{"compound": "Zn2CaSb2", "space_group": "P-3m1, #164", "method": "PBE", "a [Å]": 4.495, "c-axis length [Å]": 7.477, "density [g cm⁻³]": 5.260, "average nearest-neighbor distance [Å]": 2.822, "minimum interatomic distance [Å]": 2.720, "measured": "a = 4.434, c = 7.449 Å (trigonal CaAl2Si2 type, 173 K, single crystal x-ray diffraction)"}
{"compound": "B11 AgZr", "method": "r2SCAN", "a [Å]": 3.479, "c-axis length [Å]": 6.613, "density [g cm⁻³]": 8.260, "average nearest-neighbor distance [Å]": 2.908, "minimum interatomic distance [Å]": 2.878, "measured": "a = 3.468, c = 6.603 Å (diffraction)"}
{"compound": "MgZn", "space_group": "Amm2", "method": "r2SCAN", "a [Å]": 4.464, "b [Å]": 3.019, "c-axis length [Å]": 5.334, "density [g cm⁻³]": 4.144, "average nearest-neighbor distance [Å]": 2.843, "average distance d_avg from Zn to the 12 nearest atoms [Å]": 2.946}
{"compound": "ordered GeSe0.25S0.75", "space_group": "Cm, #8", "method": "PBE", "a [Å]": 11.23, "b [Å]": 7.693, "c-axis length [Å]": 4.040}
{"compound": "ordered Cd0.5Hg0.5Te", "space_group": "P-4m2, #115", "system": "Al replacing Hg, 25% Al substitution", "method": "PBE", "a [Å]": 4.710, "c-axis length [Å]": 6.576, "mean dopant–neighbour distance over the 4 closest atoms [Å]": 2.733, "relative change in volume per atom [%]": -0.323}
{"compound": "Ga4Te2SeS", "space_group": "P3m1", "method": "PBE+D3(BJ)", "a [Å]": 3.894, "c-axis length [Å]": 16.11}
{"compound": "AuMnSb", "space_group": "F-43m, #216", "system": "Fe replacing Mn, substitution level 1/8", "method": "PBEsol", "remark": "not the ground state", "a [Å]": 6.330, "mean dopant–neighbour distance over the 4 closest atoms [Å]": 2.759, "relative change in volume per atom [%]": -0.486}
{"compound": "ordered SnS0.5Se1.5", "space_group": "P2/m, #10", "system": "P replacing S, substitution level 1/4", "method": "r2SCAN+D3(BJ)", "a [Å]": 6.611, "b [Å]": 3.814, "c-axis length [Å]": 12.07, "mean dopant–neighbour distance over the 3 closest atoms [Å]": 2.590, "relative change in volume per atom [%]": -0.636}